Simulation summary

formula	space group	system	observed	theory	remark	result
epsilon-Au3In	-	(100)-oriented surface, 9.4 Å thin film	-	DFT (PBEsol)	-	surface energy 0.85 J/m2
Al2Cu	P-3m1	Mn substituting for Cu, 1 in 9	-	DFT (r2SCAN)	-	density of states within about 0.4 eV of the Fermi level 0.298 states/eV per atom; spin polarisation near the Fermi level -19.96 %; net spin moment of the cell 3.184 μB; largest spin moment on one atom 3.382 μB
As2Pd	C2/c	-	As2Pd (Pa-3): volume 17.81 Å³/atom (diffraction)	PET-OMat-S (machine-learned potential)	-	volume 20.5 Å³/atom
Se2TaTe2W	P3m1	Cl_Se (next to 3 W), 1 in every 8 substituted	-	rev-vdW-DF2	-	substitution energy 0.38 eV
ordered Ta0.5Nb0.5P	Cm	(010)-oriented surface, 8.4 Å thin film	-	DFT-LDA	-	work function 4.91 eV
epsilon-H2Hf	-	(100)-oriented surface, 3.5 Å thin film	-	DFT (r2SCAN)	doubtful: it includes the strain energy of another functional's geometry	surface energy 1.78 J/m2
Ni3PdGe2Si2	Pm	-	-	DFT (r2SCAN)	doubtful: it includes the strain energy of another functional's geometry	energy of formation -0.36 eV/atom
fluorite-type Cl2Sr	-	(110)-oriented surface, 22.0 Å thin film	-	SCAN	-	electron affinity 1.15 eV